Simulation summary

r²SCAN predicts that GdCuS2 (P21/c, monoclinic) has a volume of 18.9 Å³/atom. As measured, it has a volume of 18.79 Å³/atom (diffraction).

HSE predicts that chalcopyrite AgAlSe2 (I-42d) has a volume of 24.7 Å³/atom. When AgAlSe2 (I-42d) is measured, the volume is 23.83 Å³/atom (diffraction).